Simulation summary

According to PBEsol, tetragonal GaN2Y (P-4m2, No. 115) (-0.75% biaxial strain in the (110) plane) has an a-axis length of 3.465 Å, a cell parameter along the c axis of 4.796 Å, a theoretical density of 5.384 g/cm³, an average distance from each atom to its closest neighbor of 2.062 Å, a shortest center-to-vertex distance in the Ga coordination polyhedron of 2.013 Å and a longest Ga–X distance (X = first-shell neighbor) of 2.013 Å.

According to PBEsol, tetragonal CLi2N2 (I4/mmm, No. 139) (-1% uniaxial strain along [001]) has an average volume per atom of 11.6 A^3/atom. Measurements on unstrained CLi2N2 (I4/mmm) find a volume of 11.78 Å³/atom (diffraction).

According to MACE-MPA-0 (machine-learned potential), hexagonal N2NbTi (P-6m2, No. 187) has a single-crystal elastic constant C44 of 152.3 GPa, a Poisson's ratio (Voigt–Reuss–Hill average) of 0.247, a longitudinal wave speed cL in a polycrystal of 8.717 km s⁻¹, a shear sound speed (polycrystalline) of 5.055 km s⁻¹ and a θD from the mean sound velocity of 771.1 K.

According to PBEsol, L12 HfIr3 (+2.4% biaxial strain in the (001) plane) has a lowest ω_opt(Γ) (< 0 if imaginary) of 121.7 cm⁻¹, a 300 K lattice-scattering resistivity in the basal plane of 11.41 μΩ-cm, a phonon contribution to the c-axis resistivity at 300 K of 10.72 μΩ-cm, a λep of 0.365 and a conduction-electron mean free path at 300 K of 8.979 nm.

According to PET-OMAD-S (machine-learned potential), antifluorite Na2Te has a B0 of 19 GPa.

According to PBE, AlB2-type B2V (P6/mmm, No. 191) (at 5 GPa) has an average volume per atom of 7.8 A^3/atom. In the lab, B2V (P6/mmm) at ambient pressure shows a volume of 7.93 Å³/atom (295 K, diffraction).

According to EAM (force field), tetragonal TiW7 (P-4m2, No. 115) has an average volume per atom of 16.8 A^3/atom.

According to PET-OMAD-S (machine-learned potential), cubic Nb (Im-3m, No. 229) (at 2 GPa) has a longitudinal wave speed cL in a polycrystal of 4.554 km s⁻¹, a shear sound speed (polycrystalline) of 1.610 km s⁻¹ and a θD from the mean sound velocity of 210.6 K. Experimentally, Nb (Im-3m) at ambient pressure has a longitudinal speed of sound of 5068 m/s (293 K) and a Debye temperature of 268 K (from elastic constants, derived from measured elastic constants by VRH averaging). Experimentally, Nb (bcc, Im-3m) at ambient pressure has a transverse speed of sound of 2100 m/s.

At the PBE level, RhO2 (P42/mnm) shows an average volume per atom of 10.7 A^3/atom.

According to AM05, trigonal ordered Ge0.25Si0.75 (P3m1, No. 156) (+0.8% biaxial strain in the (0001) plane) has an average volume per atom of 21.0 A^3/atom.

At the PBEsol level, rhombohedral B6Sc2Ti (R-3m, No. 166) shows a theoretical density of 4.007 g/cm³, an average distance from each atom to its closest neighbor of 1.994 Å, an a-axis length of 5.352 Å, a cell parameter along the c axis of 10.16 Å, a mean Ti–neighbor distance (12 nearest neighbors) of 2.455 Å and a mean Sc–neighbor distance (12 nearest neighbors) of 2.461 Å.

At the r2SCAN level, Nb2Si (P-3m1) shows an average volume per atom of 17.7 A^3/atom.